MoNiSi (#216); PBE; V/N: 15 Å3/atom
Y2GaAlN4 (P2/m), on the lattice of Y2ScAlN4; PET-OMAD-S (machine-learned potential); wavenumber of the lowest-lying optical phonon at the Brillouin zone centre (negative if imaginary): -42.70 cm-1
TiNbS4 (#187); GFN1-xTB (tight binding); electronic density of states near the Fermi level (within about 0.2 eV): 1.167 states/eV per atom
MgMn6Ga6 (#191); MACE-MPA-0 (machine-learned potential); Voigt–Reuss–Hill shear modulus: 43.55 GPa; Hill-averaged Young's modulus: 110.7 GPa; elastic tensor component C11: 131.6 GPa; elastic tensor component C12: 58.33 GPa; elastic tensor component C13: 33.48 GPa; elastic tensor component C33: 217.7 GPa
SnCSi2O8 (#44), at 5 GPa; PBEsol; mass per unit volume: 4.998 g/cm³; mean nearest-neighbour (NN) spacing: 1.579 angstrom; mean bond length between the C site and its 6 nearest neighbours: 1.863 angstrom
Fe3In (#221); PBE; wavenumber of the lowest-lying optical phonon at the Brillouin zone centre (negative if imaginary): 131.1 cm-1
CaCu5-type LaCo5; PBEsol; V/N: 14 Å3/atom; vs experiment: volume 14.96 Å³/atom (diffraction)
CrW3C2N2 (#42), +2.4% biaxial strain in the (001) plane; PBEsol (remark: doubtful); elastic strain energy: 30.38 meV/atom
goethite (HFeO2) (#62), +0.5% uniaxial strain along [100]; PBE; calculated lowest direct bandgap: 0.467 eV
Al6N5P (#8); r2SCAN; CBM effective mass: 0.28 m_0
ordered TiS1.5Se0.5, nanosheet, on the lattice of Mo2S3Se; PBE (remark: doubtful); WF: 5.8 eV
YInN2 (P3m1); PBE; V/N: 17 Å3/atom
Al2TaNbO8 (#8), +1% biaxial strain in the (010) plane; MACE-MPA-0 (machine-learned potential); V/N: 12 Å3/atom
vacancy-ordered double perovskite K2SnBr6 (#225); HSE06@PBE; calculated VBM–CBM gap: 2.2 eV
Ga3PAs2 (#44); r2SCAN (remark: doubtful: it includes the strain energy of another functional's geometry); E_f: -0.5 eV/atom
In3Ga4AlAs8 (#6), +1% biaxial strain in the (001) plane; PBE; V/N: 26 Å3/atom
TiNbN2 (#123); LDA; V/N: 10 Å3/atom
KLiSnN2 (#115); PBE; mass per unit volume: 3.628 g/cm³; mean nearest-neighbour (NN) spacing: 2.270 angstrom; cell parameter a: 3.737 angstrom; lattice parameter c: 6.319 angstrom; mean bond length between the Sn site and its 4 nearest neighbours: 2.127 angstrom
VCrF6, nanosheet; PBEsol; WF: 6.0 eV
GaAl2B2N5 (Cm), +1% uniaxial strain along [001]; SevenNet-l3i5 (machine-learned potential); V/N: 9 Å3/atom
AlBNSb (#8), -2.25% uniaxial strain along [010], other dimensions held; PBEsol; electronic density of states near the Fermi level (within about 0.2 eV): 0.303 states/eV per atom
Hf5SiN8 (R-3m); MACE-MPA-0+D3(BJ) (machine-learned potential); E_f: -1.6 eV/atom
GaAlInP3 (#156); WC; CBM effective mass: 0.12 m_0
Ru2Ir2Co (#160); PET-OMat-S (machine-learned potential); Voigt–Reuss–Hill shear modulus: 177.1 GPa; Hill-averaged Young's modulus: 438.0 GPa; elastic tensor component C11: 557.1 GPa; elastic tensor component C12: 162.5 GPa; elastic tensor component C13: 123.7 GPa; elastic tensor component C33: 561.9 GPa